{"compound": "Li2SrTaNbO7", "space_group": "P4/mmm", "system": "2/2 superlattice", "method": "PBE", "atomic volume [A^3/atom]": 12.1}
{"compound": "TaNbAsP", "space_group": "Imm2", "system": "3 + 3 superlattice", "method": "RPBE", "atomic volume [A^3/atom]": 17.2}
{"compound": "HfN", "space_group": "P63/mmc", "method": "LAK", "atomic volume [A^3/atom]": 11.8, "experimental value": "HfN (Fm-3m): volume = 11.53 Å³/atom (diffraction)"}
{"compound": "HfZrO4", "space_group": "Pmma", "system": "2 + 2 superlattice", "method": "PBE", "atomic volume [A^3/atom]": 14.4}
{"compound": "MAX-phase Ti2GaC", "method": "PET-OMAD-S (machine-learned potential)", "atomic volume [A^3/atom]": 13.3}
{"compound": "MnFeCo4Ni2", "space_group": "P3m1", "system": "2/2 superlattice", "method": "MEAM (force field)", "atomic volume [A^3/atom]": 11.3}
{"compound": "KNaAu2", "space_group": "P4/mmm", "method": "PBE", "atomic volume [A^3/atom]": 26.9}
{"compound": "Hf3Zr3C2N2", "space_group": "R32", "system": "1 + 1 superlattice", "method": "PBEsol", "atomic volume [A^3/atom]": 14.3}